Task: estimate the PET-MAD-S 1.6 (machine-learned potential) result for cubic AlCo (No. 198) ((111) plane strained biaxially by +1.5%).
Answer: volume 12 Å³/atom

Q: What does GGA-PBE give for rhombohedral Cr<sub>2</sub>Ti<sub>2</sub>ZrN<sub>5</sub> (No. 160)?
A: The net magnetic moment is 0.4 μB/atom.

Task: estimate the GGA-PBE result for monoclinic ordered In<sub>0.125</sub>Ga<sub>0.5</sub>Al<sub>0.375</sub>N (No. 8).
Answer: mean electron effective mass 0.20 m_e

Q: What does r²SCAN+D3(BJ) give for trigonal Bi<sub>5</sub>AsSe<sub>4</sub>Te<sub>5</sub> (No. 156)?
A: The density is 7.410 g/cm³, the mean distance to the nearest neighbour is 2.960 Å, the lattice constant a is 4.225 Å, the lattice constant c is 30.06 Å and the mean distance from the As site to its 6 nearest neighbours is 2.884 Å.

Task: estimate the MS2 result for a sheet of SnZrSe2Te2 (-1.2% biaxial strain in its plane).
Answer: work function 5.5 eV

Task: estimate the GGA-PBEsol result for tetragonal Cu<sub>3</sub>Pt (No. 123).
Answer: density 12.96 g/cm³, mean distance to the nearest neighbour 2.502 Å, lattice constant a 2.766 Å, lattice constant c 6.459 Å and mean distance from the Pt site to its 12 nearest neighbours 2.661 Å

Task: estimate the rev-vdW-DF2 result for trigonal MoSnSe<sub>4</sub> (No. 156).
Answer: volume 23 Å³/atom

Q: What does r2SCAN meta-GGA give for SiC2 (P-3m1) (+0.5% biaxial strain in the (0001) plane)?
A: The energy relative to the unstrained cell is 0.722 meV/atom and the mean in-plane stress, positive in tension is 2.926 GPa.

Task: estimate the PBE+D3 result for AuBr (P42/ncm) (+2.4% biaxial strain in the (001) plane, other dimensions held).
Answer: mean electron effective mass 0.62 m_e

Task: estimate the MACE-MPA-0 (machine-learned potential) result for orthorhombic Ge<sub>2</sub>ZrSiO<sub>6</sub> (No. 38).
Answer: volume 13 Å³/atom

Q: What does DFT-LDA give for Ti2O3 (R-3m) (remark: doubtful: it relaxed to a cell whose proportions differ from the given one's by over 8%)?
A: The computed smallest direct gap is 0.397 eV.

Q: What does PW91 give for a sheet of SnSe<sub>2</sub>?
A: The hole mass (harmonic mean over directions) is 0.392 m_e.

Task: estimate the GGA-PBE result for tetragonal ordered PbS<sub>0.25</sub>Se<sub>0.75</sub> (No. 123).
Answer: volume 29 Å³/atom

Task: estimate the r2SCAN meta-GGA result for orthorhombic GaSBr (No. 59).
Answer: hole mass (harmonic mean over directions) 0.679 m_e

Task: estimate the MACE-MPA-0 (machine-learned potential) result for CaPbHf2O6 (Amm2) (at 2.5 GPa).
Answer: volume 14 Å³/atom

Q: What does GGA-PBEsol give for NdOBr (P4/nmm) (remark: not the ground state)?
A: The volume is 20 Å³/atom.
When it is measured, the volume is 20.49 Å³/atom (diffraction).

Task: estimate the PET-OMat-S+D3(BJ) (machine-learned potential) result for monoclinic HfSSe (No. 10) (biaxially strained by +2.25% in the (100) plane, cell otherwise fixed).
Answer: energy relative to the unstrained cell 11.05 meV/atom and mean in-plane stress, positive in tension 3.273 GPa

Task: estimate the GGA-PBEsol result for Pb2ZrTiO6 (R3m).
Answer: lowest optical phonon at the zone centre (negative if imaginary) -67.20 cm⁻¹, mean electronic relative permittivity 6.918, long-wavelength refractive index (mean over directions) 2.630 and birefringence (extraordinary less ordinary index) -0.095
Experimentally, PbZr0.5Ti0.5O3 (alloy, P4mm) has a refractive index of 2.54 (film, ellipsometry at 633 nm). Experimentally, PbZr0.5Ti0.5O3 (perovskite, P4mm) has an electronic permittivity of 5.64 (film, spectroscopic ellipsometry).

Q: What does GGA-PBEsol give for Hg2AsBr (R3m) (on the lattice of Hg2AsCl)?
A: The density of states within about 0.2 eV of the Fermi level is 0.137 states/eV per atom.

Task: estimate the GGA-PBEsol result for orthorhombic SiO<sub>2</sub> (No. 33).
Answer: volume 13 Å³/atom
In experiments on SiO2 (P3221), the volume is 12.58 Å³/atom (298 K, diffraction).

Q: What does GGA-PBEsol give for cubic LuK<sub>3</sub>I<sub>6</sub> (No. 225)?
A: The computed band gap is 3.1 eV.

Task: estimate the PET-OMat-S (machine-learned potential) result for orthorhombic PdFeB<sub>2</sub> (No. 38).
Answer: bulk modulus 221 GPa

Task: estimate the DFT-LDA result for rhombohedral AgLiCl<sub>2</sub> (No. 166).
Answer: bulk modulus 48 GPa

Q: What does r2SCAN meta-GGA give for rhombohedral NbNaN<sub>2</sub> (No. 166) (+1% uniaxial deformation along [1-100])?
A: The lattice constant a is 3.147 Å, the lattice constant c is 16.82 Å, the density is 4.999 g/cm³, the mean distance to the nearest neighbour is 2.204 Å, the shortest distance from N to its first shell of neighbours is 2.109 Å and the longest distance from N to its first shell of neighbours is 2.121 Å.
When unstrained NbNaN2 (R-3m) is measured, a = 3.144, c = 16.942 Å (single crystal, single-crystal diffraction).